[GFN1-xTB (tight binding)] Ga2AlAs3 [Cm]: volume = 23.2 Å³/atom
[rigid-ion Morse (force field)] alpha-quartz GeO2 [P3121]: volume = 16.6 Å³/atom; vs measured: volume = 13.54 Å³/atom (298 K, diffraction)
[PET-OMat-S (machine-learned potential)] ScTiN2 [P4/mmm], P4/mmm-type order, 67% pairs of dissimilar atoms: volume = 10.5 Å³/atom
[PET-OMAD-S (machine-learned potential)] Ge2As2STe4 [Cm]: volume = 26.0 Å³/atom
[PET-OMAD-S (machine-learned potential)] CaMg14W [P-6m2]: volume = 22.0 Å³/atom
[GGA-PBEsol] alpha-quartz SiO2: volume = 12.9 Å³/atom; vs measured: volume = 12.55 Å³/atom (diffraction)
[PET-OMAD-S+D3(BJ) (machine-learned potential)] SbAlSe2Te [R3m]: volume = 23.9 Å³/atom
[GGA-PBEsol] MnFePt2 [I-4m2]: volume = 13.6 Å³/atom
[EAM (force field)] NiAg [R-3m], +1% axial strain in the [0001] direction: volume = 14.6 Å³/atom
[GGA-PBE] Y3Sc3InN7 [R3m], +3% axial strain in the [0001] direction: volume = 13.4 Å³/atom
[PBE+D3(BJ)] MgCd2SnO4 [Amm2]: volume = 14.9 Å³/atom
[CHGNet 0.3.0 (machine-learned potential)] AlB7N8 [Cm], (001) in-plane biaxial strain of +3%: volume = 6.7 Å³/atom